- Li4CuGa3 (space group P-4m2, No. 115): r²SCAN volume 13.9 Å³ per atom
- Pd4Cu3Al2 (space group P-3m1, No. 164): r²SCAN volume 13.4 Å³ per atom
- Y2PdSb2 (space group P63mc, No. 186): r2SCAN+rVV10 volume 25.2 Å³ per atom
- Nb2Mo (space group I4/mmm): r2SCAN+rVV10 volume 17.0 Å³ per atom
- PdAuTl2 (space group P-3m1, No. 164): r²SCAN volume 23.1 Å³ per atom
- Nb2SbS2 (space group P21/m, No. 11): r²SCAN volume 20.8 Å³ per atom
- CdZnTeS (space group R3m, No. 160): r2SCAN+rVV10 volume 26.5 Å³ per atom
- orthorhombic Lu2Mo3O12: r²SCAN volume 19.9 Å³ per atom
- KNbSe2 (space group P63/mmc, No. 194): r2SCAN+rVV10 volume 22.6 Å³ per atom; vs experimental value: volume = 22.34 Å³/atom (diffraction)
- kesterite-type Cu2ZnSiTe4: HSEsol volume 26.0 Å³ per atom
- Sc3Co4P4 (space group Immm, No. 71): r²SCAN volume 13.1 Å³ per atom
- Zr4CN3 (space group C2/m, No. 12): r²SCAN volume 12.3 Å³ per atom